Calculated properties

Q: What does HSE06@PBE give for BaCaOSe (P4/mmm) (at 3 GPa)?
A: The calculated band gap is 3.15 eV.

Q: What does HSE06 give for ordered PbS₀.₂₅Se₀.₇₅ (#123)?
A: The calculated band gap is 0.51 eV.

Task: estimate the LDA result for NiIn4 (I4/mmm).
Answer: calculated band gap 0.00 eV

Q: What does r2SCAN+rVV10 give for Co₂TiZrSb₂ (#115)?
A: The calculated band gap is 1.12 eV.

Q: What does GW (G0W0@PBE) give for CrSi₂ (chromium disilicide) (#181)?
A: The calculated band gap is 0.47 eV.
Experiment gives it a band gap of 0.3 eV (300 K).

Task: estimate the PBE0 result for BiGaS3 (R3c) (at 0.5 GPa).
Answer: calculated band gap 2.07 eV

Q: What does HSE06@PBE give for SiC3 (Imm2) (+3% uniaxial strain along [100])?
A: The calculated band gap is 1.73 eV.

Q: What does PBEsol give for beta-zinc metaphosphate (ε_[010] = -1%, uniaxial)?
A: The calculated band gap is 4.85 eV.

Q: What does PBE give for SnCaCu₂Se₄ (#121)?
A: The calculated band gap is 0.35 eV.

Task: estimate the PBEsol result for AlGa₅N₆ (#8).
Answer: calculated band gap 2.05 eV

Q: What does optB88-vdW give for FeNi (#99) (relaxed from Cmm2)?
A: The calculated band gap is 0.00 eV.

Task: estimate the LDA result for ordered W₀.₅Mo₀.₅Ni (#25) ((100) plane strained biaxially by -0.8%).
Answer: calculated band gap 0.00 eV

Q: What does PBE0 give for Pb2Ge5Si5 (Pm)?
A: The calculated band gap is 0.00 eV.

Q: What does PBEsol give for cubic SrTiO3 (Pm-3m) (-2% uniaxial strain along [001])?
A: The calculated band gap is 1.78 eV.
Experimentally, unstrained SrTiO3 (Pm-3m) has a band gap of 3.2 eV (powder, photoelectrochemical photocurrent spectrum).

Task: estimate the WC result for a sheet of MoReS4 (+6% biaxial strain in its plane).
Answer: calculated band gap 0.00 eV

Task: estimate the PBEsol result for FePdNiPt (P4/mmm) (-1.2% biaxial strain in the (001) plane).
Answer: calculated band gap 0.00 eV